β-quartz silica by GLLB-SC -> calculated band gap 9.6 eV [measured: SiO2 (amorphous): band gap = 9.3 eV (photoconductivity)]
GeN₈Si₅ (Pm), +2% uniaxial strain along [010] by LAK -> calculated band gap 4.7 eV
YInN2 (C2/m), C2/m order by HSE06@PBE -> calculated band gap 1.4 eV
CdTe₅Zn₄ (I4̄m2), +1% uniaxial strain along [001] by DFT (PBE) -> calculated band gap 1.2 eV
AlIn₂Sb₃ (I4̄m2), +0.5% biaxial strain in the (001) plane by WC (remark: doubtful: the gap is so narrow that the bands may be crossed or inverted) -> calculated band gap 0.1 eV
HfO₈Zr₃ (R3̄m), at 10 GPa by DFT-LDA -> calculated band gap 3.4 eV
Mo₃S₃Se₅W (P3m1), +4.5% shear strain between [0001] and [1-100] by HSEsol -> calculated band gap 0.7 eV
MoSe₄Ti, 2D sheet, on the lattice of WMoSe4 by DFT (PBEsol) -> calculated band gap 0.0 eV
In6TeS5, sheet, +1.5% uniaxial strain along a shortest lattice vector by DFT (PBE) -> calculated band gap 1.8 eV
CsLiOS (P3m1) by HSE06 hybrid DFT -> calculated band gap 1.9 eV
cotunnite-type magnesium hydride by GW (G0W0 from PBE) -> calculated band gap 3.3 eV
AlGa₂In₃P₆ (Cm), +2% uniaxial strain along [100] by PBE0@PBE -> calculated band gap 2.2 eV
aluminum (Fm3̄m), -3.6% biaxial strain in the (110) plane by DFT (PBEsol) -> calculated band gap 0.0 eV [measured: unstrained Al (Fm-3m): band gap = 0 eV (a metal, no gap)]
MgO₂Zn (P4/mmm) by HSE06 hybrid DFT -> calculated band gap 3.6 eV [measured: MgO2Zn (alloy, P63mc): band gap = 4.5 eV (film)]
BiI₂SbSe₂ (Pmn2₁), -2.25% biaxial strain in the (010) plane, other dimensions held by PBE+D3 -> calculated band gap 1.3 eV
cubic zirconia (Fm3̄m), at 4 GPa by r2SCAN meta-GGA -> calculated band gap 3.9 eV [measured: ZrO2 (cubic fluorite, Fm-3m) at ambient pressure: band gap = 5.8 eV (indirect)]
AuCoMn₂Sb₂ (R3m) by DFT (PBEsol) -> calculated band gap 0.0 eV
cubic PbTiO3 (Pm-3m) by HSE06 hybrid DFT -> calculated band gap 2.7 eV
ScTaB4 (Pmmm), -1.5% biaxial strain in the (001) plane, other dimensions held by DFT (PBEsol) -> calculated band gap 0.0 eV
Mg2Sn2S3Se (Cm) by HSE06@PBE -> calculated band gap 1.2 eV
LaGaBi2O6 (R3) by DFT (PBE) -> calculated band gap 2.5 eV
SiGe (R-3m) by DFT-LDA -> calculated band gap 0.3 eV [measured: Si0.5Ge0.5 (alloy, amorphous): optical gap = 1.45 eV (film, hydrogenated a-Si,Ge:H, about 50 at.% Ge, glow discharge, Tauc plot)]
Cd3HgZn2Se6 (P3m1) by HSE06@PBE -> calculated band gap 0.9 eV
CNVZr (R3m) by TPSS -> calculated band gap 0.0 eV
anti-CdI2-type silver oxide, +1.5% biaxial strain in the (0001) plane by DFT (PBEsol) -> calculated band gap 0.0 eV [measured: unstrained Ag2O (Pn-3m): band gap = 1.2 eV (300 K)]
Hg₆S₃Se₂Te (P3m1) by DFT (PBE) -> calculated band gap 0.0 eV
Fe₅Pd₄Pt (P4/mmm), on the lattice of Fe5Co4Pt by DFT (PBEsol) -> calculated band gap 0.0 eV
AlAsBN (P6̄m2), +1% uniaxial strain along [11-20] by optB88-vdW -> calculated band gap 0.0 eV
GaAlO3 (R3m), -3% uniaxial strain along [1-100], other dimensions held by HSE06@PBE -> calculated band gap 3.8 eV [measured: GaAlO3 (alloy, R-3c): band gap = 6.45 eV (film, XPS energy-loss onset)]
HgZn2Sn3P6 (P-4m2), -1% biaxial strain in the (110) plane by PW91 -> calculated band gap 0.0 eV
cadmium fluoride (P4₂/mnm), -2.4% biaxial strain in the (001) plane by PBE0@PBE -> calculated band gap 5.7 eV [measured: unstrained CdF2 (Fm-3m): band gap = 8.0 eV (approximate)]
Nowotny–Juza lithium zinc arsenide by HSE06 hybrid DFT -> calculated band gap 1.6 eV [measured: band gap = 1.51 eV]